Calculated properties

We ran EAM (force field) on B2 CoFe (space group Pm-3m) (-2% biaxial strain in the (111) plane) and found that its average volume per atom is 11.1 Å³/atom. In the lab, unstrained CoFe (Pm-3m) shows a volume of 11.66 Å³/atom (diffraction).